{"compound": "Mn2CoMg", "space_group": "F-43m, no. 216", "method": "WC", "remark": "not the ground state", "calculated VBM–CBM gap [eV]": 0.00}
{"compound": "Ag3TlTiS4", "space_group": "P-43m, no. 215", "method": "BLYP", "K0 [GPa]": 27}
{"compound": "Ge2SiC", "space_group": "R-3m", "system": "at 1 GPa", "method": "GFN1-xTB (tight binding)", "DOS within ~0.2 eV of EF [states/eV per atom]": 0.509}
{"compound": "Pb2MgZnTe4", "space_group": "Pm, no. 6", "method": "DSH", "calculated VBM–CBM gap [eV]": 1.84}
{"compound": "SrPdBr6", "space_group": "R-3m, no. 166", "method": "r2SCAN", "mass density [g/cm^3]": 4.088, "average nearest-neighbor distance [angstrom]": 2.572, "length of lattice vector a [angstrom]": 11.22, "c-axis length [angstrom]": 7.530, "mean first-shell distance at the Br site [angstrom]": 2.498}
{"compound": "PtTe", "space_group": "P63/mmc", "method": "SevenNet-0 (machine-learned potential)", "volume [Å^3/atom]": 22.3, "lab value": "volume = 19.93 Å³/atom (diffraction)"}
{"compound": "Ta2NbMo3", "space_group": "R-3m, no. 166", "method": "LDA", "DOS within ~0.2 eV of EF [states/eV per atom]": 0.776}
{"compound": "HfNb3Co8Cu4", "space_group": "Pm-3m", "method": "AM05", "DOS within ~0.4 eV of EF [states/eV per atom]": 0.807}
{"compound": "Zr3C2", "space_group": "P4/mbm, no. 127", "method": "MACE-MPA-0 (machine-learned potential)", "volume [Å^3/atom]": 13.6}
{"compound": "Mn2SnAl", "space_group": "P4/mmm, no. 123", "method": "PBEsol+DMFT", "maximum long-time d-shell magnetic moment in the paramagnetic phase [μ_B]": 2.165, "highest instantaneous on-site magnetic moment of the d electrons [μ_B]": 2.721}
{"compound": "Nb10Pb7", "space_group": "P-31m, no. 162", "system": "-1.6% biaxial strain in the (0001) plane", "method": "PBEsol", "volume [Å^3/atom]": 20.4}
{"compound": "MgY2Ni4Si3", "space_group": "P-4m2, no. 115", "system": "+0.5% biaxial strain in the (110) plane", "method": "rMGGAC", "remark": "doubtful: the run may have ended in a false, metastable or unconverged electronic or spin state", "DOS within ~0.2 eV of EF [states/eV per atom]": 0.587}
{"compound": "copper aluminate", "space_group": "Fd-3m, no. 227", "system": "+0.5% uniaxial strain along [111]", "method": "PBEsol+DMFT", "maximum long-time d-shell magnetic moment in the paramagnetic phase [μ_B]": 0.946, "highest instantaneous on-site magnetic moment of the d electrons [μ_B]": 0.975}
{"compound": "Ta4C3P", "space_group": "R-3m, no. 166", "system": "on the lattice of Zr4C3P", "method": "PET-OMat-S (machine-learned potential)", "C44 [GPa]": 55.19, "Hill-averaged Poisson ratio": 0.280, "isotropic aggregate VP [km s⁻¹]": 4.576, "transverse sound velocity vt of the polycrystalline aggregate [km s⁻¹]": 2.529, "Debye temperature derived from elastic moduli [K]": 345.2}
{"compound": "cadmium zirconate", "space_group": "R-3, no. 148", "method": "vdW-DF-cx+U", "calculated Eg (direct) [eV]": 3.332}
{"compound": "Mg2CdY3Cu3", "space_group": "Amm2, no. 38", "system": "-1.5% biaxial strain in the (001) plane", "method": "PBEsol", "DOS within ~0.2 eV of EF [states/eV per atom]": 0.788, "strain energy Es [meV/atom]": 3.314, "average in-plane normal stress (+ tensile, − compressive) [GPa]": -1.648}
{"compound": "HfMoCN", "space_group": "R3m, no. 160", "method": "WC", "DOS within ~0.2 eV of EF [states/eV per atom]": 0.390, "⟨vF⟩ [10⁵ m/s]": 5.212}
{"compound": "ZnAl2O4", "space_group": "Cmcm", "method": "PBEsol", "directional harmonic mean hole mass ⟨1/mh*⟩⁻¹ [m_0]": 1.418, "VRH shear modulus G [GPa]": 75.73, "Young's modulus E in the Hill approximation [GPa]": 203.5, "Hill-averaged Poisson ratio": 0.343, "isotropic aggregate VP [km s⁻¹]": 7.965, "lab value": "ZnAl2O4 (Fd-3m): Young's modulus = 230 GPa (ceramic); ZnAl2O4 (gahnite, Fd-3m): shear modulus = 95.1 GPa (Voigt-Reuss-Hill average, Brillouin scattering)"}
{"compound": "Sc3Ag3VS8", "space_group": "R-3m, no. 166", "method": "PBEsol", "volume [Å^3/atom]": 19.1}
{"compound": "Ni2Pd2Si", "space_group": "Cmmm, no. 65", "method": "PBEsol", "volume [Å^3/atom]": 13.1}
{"compound": "Na3NiO2", "space_group": "P42/mnm", "system": "spins ferromagnetic", "method": "WC", "remark": "doubtful: the average over energy may be far from the value at the Fermi level itself, and can even change the other way", "DOS within ~0.4 eV of EF [states/eV per atom]": 0.463}
{"compound": "Ta2Cr", "space_group": "I4/mmm, no. 139", "system": "-0.5% uniaxial strain along [110]", "method": "HSEsol+SOC", "calculated VBM–CBM gap [eV]": 0.00}
{"compound": "D022 NbPd3", "space_group": "I4/mmm", "system": "at 4 GPa", "method": "TPSS", "volume [Å^3/atom]": 15.0, "lab value": "NbPd3 (I4/mmm) at ambient pressure: volume = 15.01 Å³/atom (diffraction)"}
{"compound": "silicon mononitride", "space_group": "Pnnm, no. 58", "system": "at 8 GPa", "method": "PBEsol+D3(BJ)", "volume [Å^3/atom]": 11.5}
{"compound": "δ-WN", "space_group": "P-6m2", "method": "r2SCAN", "K0 [GPa]": 401, "lab value": "bulk modulus = 342 GPa (powder, hydrostatic volume compression)"}
{"compound": "Mg2TiHg", "space_group": "P4/mmm, no. 123", "method": "MACE-MPA-0 (machine-learned potential)", "C44 [GPa]": 52.12, "Hill-averaged Poisson ratio": 0.269}
{"compound": "PtPdCo3", "space_group": "Imm2, no. 44", "method": "HSE06", "magnetic moment [μB per atom]": 1.26}
{"compound": "Zn2MnWO6", "space_group": "P21/c, no. 14", "method": "PBEsol+DMFT", "maximum long-time d-shell magnetic moment in the paramagnetic phase [μ_B]": 4.751, "highest instantaneous on-site magnetic moment of the d electrons [μ_B]": 4.778}
{"compound": "TaAgCu4", "space_group": "F-43m, no. 216", "system": "on the lattice of TaRhCu4", "method": "SCAN+rVV10", "DOS within ~0.2 eV of EF [states/eV per atom]": 0.191}
{"compound": "RuRhNiCo", "space_group": "Cmm2, no. 35", "method": "r2SCAN", "DOS within ~0.2 eV of EF [states/eV per atom]": 1.200, "⟨vF⟩ [10⁵ m/s]": 3.098, "spin polarization near the Fermi level [%]": -49.69, "largest single-site spin moment (m_max) [μ_B]": 2.229}
{"compound": "TiCu3Al2", "space_group": "P63/mmc, no. 194", "method": "optB88-vdW", "remark": "doubtful: it includes the strain energy of another functional's geometry", "formation energy [eV per atom]": -0.26}
{"compound": "HfNb2Cu", "space_group": "P4/mmm, no. 123", "method": "HSE06", "remark": "doubtful: it includes the strain energy of another functional's geometry", "formation energy [eV per atom]": 0.15}